First-principles data

- hcp Cd, at a pressure of 1.5 GPa: GGA-PBEsol atomic volume 21 A^3/atom [experiment: Cd (P63/mmc) at ambient pressure: volume = 21.59 Å³/atom (diffraction)]